Simulation summary

[DFT-PBEsol] InAlPAs (space group P3m1), +1.2% (0001) biaxial strain (remark: without LO-TO splitting): ω_max(Γ) = 403 1/cm
[DFT (r2SCAN)] TiSiO₄ (space group I-4m2): cell volume per atom = 10.1 Å^3/atom
[DFT-PBE] Cd₂SSe (space group P-4m2): cell volume per atom = 27.7 Å^3/atom
[PET-OMat-S (machine-learned potential)] Sc₂AlN₃ (space group P-3m1), +2% (10-10) biaxial strain: mean phonon thermal conductivity κph at a temperature of 300 K = 11.27 W/mK, phonon thermal conductivity perpendicular to the c-axis at 300 K = 11.05 W/mK, κL,c(300 K) = 11.71 W/mK, orientation-averaged phonon thermal conductivity at 300 K for isotopically pure material = 11.27 W/mK
[PBE0@PBE] CaCd2P2 (space group P-3m1), +2.4% biaxial strain in the (0001) plane: calculated band-gap energy = 1.81 eV; vs expt.: unstrained CaCd2P2 (P-3m1): band gap = 1.58 eV (powder, photoluminescence)
[DFT-PBEsol] stishovite (SiO₂), uniaxial [110] strain of -2.4%: mean transverse strain ε_trans = 0.272 %
[DFT (r2SCAN)] CrB-type CaSi (space group Cmcm), at 4 GPa (remark: doubtful): average vF = 3.570 10⁵ m/s
[DFT-PBEsol] zinc blende BN: mean phonon thermal conductivity κph at a temperature of 300 K = 899.8 W/mK, orientation-averaged phonon thermal conductivity at 300 K for isotopically pure material = 1903 W/mK; vs expt.: thermal conductivity = 7.4 W/(cm K) (zincblende)
[PBEsol on HSE06 bands+SOC] GeSiC₂ (space group R3m), +2.4% (0001) biaxial strain: directionally averaged electron mobility at 300 K = 570.3 cm² V⁻¹ s⁻¹, electron mobility (strain-plane average, 300 K) = 503.6 cm² V⁻¹ s⁻¹
[DFT-PBEsol] K₄HgP₂ (space group R-3m): calculated Eg (direct) = 1.068 eV
[MACE-MPA-0 (machine-learned potential)] Ta₂NbC₃ (space group I4/mmm): GH = 204.6 GPa, E_VRH = 517.7 GPa, single-crystal elastic constant C11 = 630.4 GPa, single-crystal elastic constant C12 = 284.6 GPa, single-crystal elastic constant C13 = 189.9 GPa, single-crystal elastic constant C33 = 722.3 GPa
[PBE+D3(BJ)] berndtite (SnS₂) (space group P-3m1), -0.75% (0001) biaxial strain: GH = 23.44 GPa, E_VRH = 58.10 GPa, single-crystal elastic constant C11 = 132.7 GPa, single-crystal elastic constant C12 = 35.07 GPa, single-crystal elastic constant C13 = 13.72 GPa, single-crystal elastic constant C33 = 30.90 GPa; vs expt.: unstrained SnS2 (2H (also labelled 1T), trigonal berndtite, P-3m1): C33 = 39 GPa (single crystal, 295 K, rho*v_L^2 from time-domain Brillouin scattering velocity)
[DFT-PBEsol] MoRu₂Al (space group P4/mmm): θD from elastic constants = 454.7 K
[PET-OMat-S (machine-learned potential)] AuAg2Ga (space group P-6m2): ΔEf = -0.04 eV per atom
[PET-OMAD-S (machine-learned potential)] YGaN₂ (space group P-4m2), -2% (001) biaxial strain: strain energy = 5.908 meV atom⁻¹, mean in-plane normal stress in the tension-positive convention = -2.973 GPa
[DFT-PBEsol] CaGaO (space group P4/nmm), using the CaGaN cell parameters: calculated band-gap energy = 0.00 eV
[optB88-vdW] C (space group R-3m): cell volume per atom = 8.9 Å^3/atom; vs expt.: C (Fd-3m): volume = 5.67 Å³/atom (323 K, diffraction)
[DFT (r2SCAN)] TiTaVAl₅ (space group P4/mmm): N(E) within ~0.2 eV of EF = 0.375 states/eV per atom
[GW (G0W0@PBEsol)] cubic SrF₂, (110) biaxial strain, ε∥ = +1.5%, ε⊥ = 0: calculated band-gap energy = 10.08 eV
[DFT-PBEsol] Li2O (space group Fm-3m), +1.5% shear strain between [001] and [110]: average distance from each atom to its closest neighbor = 1.971 Å, shortest Li nearest-neighbour distance = 1.971 Å, maximum distance from Li to its first-shell neighbors = 1.998 Å
[DFT-PBEsol] K₂PdC₂ (space group P-3m1): lattice parameter a = 5.092 Å, unit-cell parameter c = 5.225 Å, ρ_calc = 2.953 g cm⁻³, average distance from each atom to its closest neighbor = 2.098 Å, shortest Pd nearest-neighbour distance = 1.977 Å, maximum distance from Pd to its first-shell neighbors = 1.977 Å; vs expt.: a = 5.106 Å (298 K, neutron powder diffraction)
[DFT (LDA)] zinc blende CdSe: cell volume per atom = 27.1 Å^3/atom; vs expt.: CdSe (P63mc): volume = 28.05 Å³/atom (diffraction)
[DFT-PBEsol] W₂IrPt (space group Pmm2): bulk modulus B0 = 347 GPa
[PW91] Ta₂CuAl₅ (space group P4/mmm): calculated band-gap energy = 0.00 eV